{"compound": "LaNi2P2", "space_group": "I4/mmm", "measured": "volume = 15.47 Å³/atom (diffraction)", "method": "r2SCAN", "cell volume per atom [Å3/atom]": 16}
{"compound": "CaGa₂O₄ (calcium gallate)", "space_group": "Fd-3m", "method": "r2SCAN+rVV10", "computed electronic band gap [eV]": 3.5}
{"compound": "ordered Sr₀.₇₅Ca₀.₂₅S", "space_group": "Cmmm", "method": "HSE06", "computed electronic band gap [eV]": 3.4}
{"compound": "Mn3Co4Ga", "space_group": "I4/mmm", "method": "r2SCAN", "mass density [g/cm3]": 8.33, "cohesive energy E_c [eV atom⁻¹]": 4.07}
{"compound": "IrPt₃₁S₃₂", "space_group": "Immm", "method": "r2SCAN", "cell volume per atom [Å3/atom]": 19}
{"compound": "Ir₂TaMg", "space_group": "Fm-3m", "method": "r2SCAN", "net spin moment [μ_B/atom]": 0.2}
{"compound": "Au₂Ti", "space_group": "I4/mmm", "system": "non-spin-polarized", "method": "r2SCAN", "formation enthalpy [eV atom⁻¹]": -0.5}
{"compound": "Nd₂BaS₄", "space_group": "I-42d", "method": "r2SCAN+rVV10", "remark": "4f moments left out", "net spin moment [μ_B/atom]": 0.0}